SiO2 in R-3c was studied in DFT-r2SCAN, where its bulk modulus B0 equals 139 GPa. When SiO2 (amorphous, fused silica) is measured, the bulk modulus is 37 GPa (approximate value).
Within DFT-r2SCAN, cubic La₃Ga₃Cr₂O₁₂ (lanthanum gallium chromium oxide) in Ia3̄d is found to have a ρ of 6.04 g/cm3, an energy above the convex hull of competing phases of 12 meV per atom and an E_coh of 5.91 eV per atom.
Within DFT-PBEsol, the (210) surface of HfTiNb2 in F-43m is found to have an E_surf of 2.08 J/m2.
Within DFT-r2SCAN, Y3NiRh2 in Pnma is found to have a 300 K resistivity of 8-nm-wide square nanowires from r2SCAN, corrected for spin-orbit interaction where applicable of 59.8 μΩ·cm, a r2SCAN Drude scattering time τ of electrons at room temperature, including any SOC correction of 14.7 fs, a r2SCAN Ziman electron-phonon resistivity at 77 K, SOC-corrected where applicable of 8.83 μΩ·cm, an ωp (r2SCAN + SOC correction, if any) of 2.71 eV, a relative increase in electron-phonon resistivity with temperature at room temperature in r²SCAN (spin-orbit correction included, if any) of 0.348 % per K and a resistivity along the most resistive direction divided by that along the least resistive (r²SCAN, any spin-orbit correction included) of 1.31.
triclinic RhTa₁₃O₃₄ (rhodium tantalum oxide) in P1 was studied in the Bethe-Salpeter equation (on r²SCAN's bands), where its S1 exciton binding energy (BSE) equals 1.387 eV, its singlet–triplet exchange splitting of the lowest exciton equals 430.9 meV and its energy of the first non-dark singlet exciton relative to the lowest singlet equals 921 meV.
Within DFT-r2SCAN, the (010) surface plane of monoclinic BiNb₃O₉ (bismuth niobium oxide) in Pc is found to have an E_surf of 0.74 J/m2.
Within DFT-HSE06, tetragonal Cs₂PbGe (cesium lead germanide) in I4₁/a is found to have a calculated smallest direct band-gap energy Eg,dir of 1.19 eV and a calculated band gap in the presence of spin-orbit coupling of 1.06 eV.
Within DFT-r2SCAN, orthorhombic SrMgH₄ (strontium magnesium hydride) in Cmc2₁ is found to have a r2SCAN electronic dielectric constant of 3.83.
tetragonal Y₃Ni₂B₂N₃ in I4/mmm was studied in DFT-r2SCAN, where its volume equals 12.0 Å³/atom.
orthorhombic Cu₃VO₄ (copper vanadium oxide) in Pmn2₁ was studied in DFT-HSE06, where its calculated smallest direct band-gap energy Eg,dir equals 2.18 eV, its ρ equals 5.39 g/cm3 and its energy above the convex hull of competing phases equals 61 meV per atom. When Cu3VO4 (I-42m) is measured, the optical gap is 1.17 eV (roughly, at an unstated temperature, by diffuse reflectance, on a powder).
tetragonal MoC (molybdenum carbide) in I4₁md was studied in DFT-r2SCAN, where its rigidity modulus equals 259 GPa and its Young's modulus equals 629 GPa.
tetragonal AgHg₂GaS₄ (silver mercury gallium sulfide) in I4̄2m was studied in HSE06 with spin-orbit coupling, where its calculated band-gap energy equals 1.18 eV.